Simulation summary

AcPb₂F₇ (I4/mmm) by r2SCAN+rVV10 => density 8.32 g/cm3, decomposition energy ΔEd (compound minus competing phases) 56 meV atom⁻¹, cohesive energy 4.97 eV/atom
PbBr2 (Pnnm) by r²SCAN => V/N 37 Å³ per atom; vs experimental value: PbBr2 (Pnma): volume 30.32 Å³/atom (diffraction)
LiSnN₃H₆ (P2₁/c) by r2SCAN+rVV10 => V/N 11 Å³ per atom
Li₂GeTe₂ (Pmn2₁) by r2SCAN+rVV10 => density 4.79 g/cm3, decomposition energy ΔEd (compound minus competing phases) 79 meV atom⁻¹, cohesive energy 3.12 eV/atom
SmSCl (Pmmn) by HSE (remark: 4f levels left out) => calculated smallest direct gap 3.68 eV
ThPb₂Si₂O₈ (R-3m) by r2SCAN+rVV10 => min ω_opt(Γ) -111 cm⁻¹, highest phonon frequency at Γ with the non-analytical term correction 1038 cm⁻¹
Pb2AuI7 (P-1) by r2SCAN+rVV10, averaged at 300 K => average hole effective mass 1.29 m_0
Na3In5Si8O24 (C2) by r2SCAN+rVV10 => net spin moment 0.0 μB/atom
NaBF4 (I41/a) by r²SCAN => static dielectric constant κ 6
HgSO₄ (Pmn2₁) by r²SCAN => r2SCAN-calculated ε_inf 3.58
VLi₂O₃ (C2/c) by derived from harmonic phonons (r2SCAN+U, with PBEsol+U's Born charges) => harmonic volumetric heat capacity at 298 K (r2SCAN+U) 2.98 MJ/(m³·K)
Ba2ZnMoO6 (Fm-3m) by derived from a calculation of effective masses (r2SCAN on HSE06's structure, without spin-orbit coupling) => heavier-to-lighter carrier mean effective mass ratio (r2SCAN) 1.54